| formula | symmetry | system | theory | remark | result | lab value |
|---|---|---|---|---|---|---|
| ordered Ba0.5Sr0.5AgGa3 | Amm2 | - | HISS | - | density of states within about 0.4 eV of the Fermi level 0.303 states/eV per atom; energy of mixing from BaAgGa3 and SrAgGa3 in the I4mm structure -0.977 meV/atom | - |
| AlVO4 | F-43m | -1% biaxial strain in the (001) plane | DFT (PBEsol) | without LO-TO splitting | top optical phonon 1023 cm⁻¹ | - |
| NaTlCdS2 | C2/m | - | DFT (r2SCAN) | - | computed band gap 1.59 eV | - |
| ordered SrAs0.25P2.75 | P1 | - | PBEsol+D3(BJ) | doubtful: it relaxed to a cell whose proportions differ from the given one's by over 8% | volume 21.4 Å³ per atom | - |
| lithium aluminate | I-42d | - | DFT (r2SCAN) | - | energy of formation -2.94 eV per atom | LiAlO2 (P41212): formation enthalpy -1188 kJ/mol (298.15 K, isoperibol solution calorimetry) |
| ordered In0.25Ga0.75N | Pmm2 | - | DFT (PBEsol) | without LO-TO splitting | top optical phonon 667 cm⁻¹ | - |
| Ti4Al3 | I4/mmm | on the lattice of V4Al3 | DFT (PBEsol) | - | density of states within about 0.2 eV of the Fermi level 1.311 states/eV per atom | - |
| BaCuZn2 | R-3m | - | DFT (r2SCAN) | - | volume 23.4 Å³ per atom | - |
| VInSbF6 | P3 | +1% biaxial strain in the (0001) plane | LDA+U | - | computed band gap 1.76 eV | - |
| ordered Ta0.5Nb0.5 | P21/m | - | hybrid DFT (HSE06) | - | energy of formation -0.01 eV per atom | - |
| Mn3Pt | Pm-3m | - | PBEsol+SOC | - | net moment 0.43 μB per atom | - |
| CaMgAsH | P4/nmm | - | DFT (r2SCAN) | - | energy of formation -0.90 eV per atom | - |
| CoNi3Al8 | Pm-3m | - | EAM (force field) | - | shear modulus (Hill average) 33.76 GPa; Young's modulus (Hill average) 91.59 GPa; highest zone-centre vibration of the computed cell 357.4 cm⁻¹; energy of mixing from CoAl2 and NiAl2 in the Fm-3m structure 2.463 meV/atom; Poisson's ratio (Hill average) 0.356; longitudinal speed of sound in a polycrystal 6.013 km/s | - |
| LaRh3Al2 | P6/mmm | - | hybrid DFT (HSE06) | - | bulk modulus 149 GPa | - |
| ScHfZr2 | Cmmm | - | optB86b-vdW | - | volume 22.4 Å³ per atom | - |
| NiAu2Si | I4/mmm | - | DFT (PBEsol) | - | volume 14.4 Å³ per atom | - |
| TiMoSi2C4 | P3m1 | at 4 GPa | DFT (PBEsol) | without LO-TO splitting | top optical phonon 778 cm⁻¹ | - |
| MnAu2Ga | Fm-3m | +1.2% uniaxial strain along [110] | DFT (PBEsol) | doubtful: the k-mesh, or the interpolation on it, may be too coarse | uniaxial stress, positive in tension -0.145 GPa | - |
| silicon phosphide | P-3m1 | - | PET-OMat-S+D3(BJ) (machine-learned potential) | - | volume 19.3 Å³ per atom | SiP (Cmc21): volume 20.64 Å³/atom (293 K, diffraction) |
| KNaTeBrCl5 | P1 | - | DFT (r2SCAN) | - | volume 32.1 Å³ per atom | - |
| NiNb | P21/m | - | DFT (r2SCAN) | - | transverse speed of sound in a polycrystal 2.736 km/s; elastic Debye temperature 379.2 K | - |
| zinc monoarsenide | P-1 | - | DFT (PBEsol) | - | volume 20.3 Å³ per atom | ZnAs (Pbca): volume 19.49 Å³/atom (300 K, diffraction) |
| CrCu5 | Cmmm | - | r2SCAN+rVV10 | not the ground state | computed band gap 0.00 eV | - |
| Nb3VAu4Al4 | C2/m | - | DFT (PBEsol) | - | volume 16.1 Å³ per atom | - |